{"formula": "CsCl-type CuPd", "case": "Cu-site Ge, 1/16 substitution", "xc": "LDA", "density of states within about 0.4 eV of the Fermi level [states/eV per atom]": 0.667}
{"formula": "VZrS2Se2", "sg": "P2/m", "case": "2D slab, 1 layer thick", "xc": "r2SCAN+D3(BJ)+SOC", "density of states within about 0.2 eV of the Fermi level [states/eV per atom]": 0.290, "largest spin moment on one atom [μB]": 1.331, "largest orbital moment on one atom, in size [μB]": 0.019}
{"formula": "EuBi2O4Br", "sg": "P4/mmm", "case": "Y substituting for Eu, 1 in 4", "xc": "HSE06", "remark": "doubtful: it includes the strain energy of another functional's geometry", "substitution energy [eV]": -1.75}
{"formula": "Cd2STe", "sg": "R3m", "case": "neutral Cd-on-Te antisite (site 2 of 4), 48-atom cell", "xc": "r2SCAN", "remark": "doubtful: the moment doesn't fit the electron count, so bands are partly filled on this k-mesh", "net spin moment of the cell [μB]": 1.556, "largest spin moment on one atom [μB]": 0.168}
{"formula": "Y3PSe2", "sg": "P-3m1", "case": "(10-10) surface, 13.8 Å film", "xc": "r2SCAN", "surface energy [J/m²]": 1.19}
{"formula": "In3Ca", "sg": "P6_3/mmc", "case": "neutral vacant Ca site, Ca-rich case, periodic cell with 24 atoms", "xc": "r2SCAN", "formation energy [eV]": 1.90}
{"formula": "Fe3Si4", "sg": "C2/m", "case": "(010) slab, 3.6 Å thick film", "xc": "MS1", "remark": "doubtful: it includes the strain energy of another functional's geometry", "surface energy [J/m²]": 1.77}
{"formula": "Co3Ta2Si", "sg": "P6_3/mmc", "case": "(10-10) slab, 12.5 Å thick film", "xc": "PBEsol", "density of states within about 0.2 eV of the Fermi level [states/eV per atom]": 1.100}
{"formula": "Ti2Hf3C2N3", "sg": "Imm2", "case": "neutral vacant C site (next to 2 Hf and 4 Ti), 50-atom supercell", "xc": "r2SCAN", "mean outward shift of the defect site's first shell of neighbours [Å]": 0.114, "largest shift of a host atom [Å]": 0.171}
{"formula": "ordered Cd0.6Hg0.4Se0.2Te0.8", "sg": "R3m", "xc": "PET-OMAD-S (machine-learned potential)", "formation energy [eV per atom]": -0.30}
{"formula": "BiBa4Se2", "sg": "I4_1/amd", "case": "neutral vacant Se site, 28-atom supercell", "xc": "BEEF-vdW", "remark": "doubtful: the average over energy may be far from the value at the Fermi level itself, and can even change the other way", "density of states within about 0.4 eV of the Fermi level [states/eV per atom]": 0.764}
{"formula": "InAgAuCa", "sg": "F-43m", "case": "(110) slab, 7.3 Å thick film", "xc": "r2SCAN", "theoretical band gap [eV]": 0.00}
{"formula": "Zn3Zr3N", "sg": "Fd-3m", "case": "Zn-site Sn (6-fold site), 1/12 substitution", "xc": "HSE12s", "density of states within about 0.4 eV of the Fermi level [states/eV per atom]": 0.520}
{"formula": "Cu2AgAu", "sg": "Pmmm", "case": "neutral Ag on the Cu site, 32-atom supercell", "xc": "r2SCAN", "density of states within about 0.4 eV of the Fermi level [states/eV per atom]": 0.259}
{"formula": "MoCuO4-III", "case": "O-site Cl (next to 1 Cu and 2 Mo), doped with 6.25% chlorine", "xc": "r2SCAN", "remark": "not the ground state", "net spin moment of the cell [μB]": 3, "largest spin moment on one atom [μB]": 0.608}
{"formula": "ordered TiNiCuIn0.5Al0.5", "sg": "P-4m2", "case": "neutral vacant Ti site (8-fold site), 32-atom simulation cell, with respect to the elemental phases", "xc": "PBEsol", "formation energy [eV]": 1.92}
{"formula": "H2FePO5", "sg": "C2/c", "xc": "PBEsol+DMFT", "remark": "not the ground state", "largest lasting moment of a d shell in the paramagnet [μB]": 4.733, "largest instantaneous moment of a d shell [μB]": 4.757}
{"formula": "CuCo3S8", "sg": "R-3", "xc": "PBEsol", "lattice constant a [Å]": 7.736, "lattice constant c [Å]": 9.434}
{"formula": "TiZrHfS6", "case": "S-site Cl (next to 2 Hf and 1 Zr) in a sheet, doped with 3.33% chlorine", "xc": "r2SCAN", "ionization potential [eV]": 5.64}
{"formula": "SnGe2", "sg": "C2/m", "xc": "rMS-RPBEl", "remark": "doubtful: it includes the strain energy of another functional's geometry", "formation energy [eV per atom]": 0.06}
{"formula": "TiMoSe4", "sg": "Cm", "case": "sheet, 3 layers", "xc": "LDA", "work function [eV]": 5.73}
{"formula": "AlCuNiZr", "sg": "F-43m", "case": "Cu-site Ag, 1/8 substitution", "xc": "HSE06", "density of states within about 0.4 eV of the Fermi level [states/eV per atom]": 0.319}
{"formula": "ordered Si0.5Ge0.5BiTe3", "sg": "P31m", "xc": "HSE06+D3(BJ)", "volume [Å³ per atom]": 31.1}
{"formula": "Ti4C3Bi", "sg": "P63/mmc", "case": "As substituting for Bi, 12.5% As", "xc": "HSE06", "density of states within about 0.4 eV of the Fermi level [states/eV per atom]": 0.354}
{"formula": "NpCo2", "sg": "Fd-3m", "xc": "PBEsol", "lattice constant a [Å]": 6.800, "observed": "a = 7.043 Å (powder diffraction)"}
{"formula": "SnFe3Ge", "case": "thin (10-11)-oriented layer, ~8 Å thick, indexed on the ordered crystal's axes", "xc": "HSE06", "net magnetic moment [μB per atom]": 1.60}
{"formula": "Co5Fe3", "sg": "R-3m", "case": "neutral B in an interstitial position, Fe-rich case, periodic cell with 32 atoms", "xc": "PET-OMat-S (machine-learned potential)", "formation energy [eV]": 1.07}
{"formula": "Al3Ru2", "sg": "I4/mmm", "case": "Al-site As (next to 6 Al and 8 Ru), doped with 3.7% arsenic", "xc": "r2SCAN+SOC", "density of states within about 0.4 eV of the Fermi level [states/eV per atom]": 0.255}
{"formula": "ScAsTe", "sg": "P4/nmm", "case": "neutral vacant Te site, 24-atom supercell", "xc": "HSE12s", "remark": "doubtful", "density of states within about 0.4 eV of the Fermi level [states/eV per atom]": 0.177}
{"formula": "Sr3GeO", "sg": "Imma", "xc": "vdW-DF-cx", "remark": "doubtful: the gap is so narrow that the bands may be crossed or inverted", "theoretical band gap [eV]": 0.10}
{"formula": "JBW zeolite SiO2", "case": "neutral vacant Si site (site 1 of 2), 36-atom supercell", "xc": "PBEsol", "theoretical widest gap near the Fermi level [eV]": 3.908, "theoretical gap between filled and empty levels [eV]": 0.153, "observed": "undoped SiO2 (phase not stated): band gap = 9.0 eV (300 K)"}
{"formula": "Y3SeS2", "sg": "P-3m1", "xc": "OFR2", "density of states within about 0.4 eV of the Fermi level [states/eV per atom]": 0.472}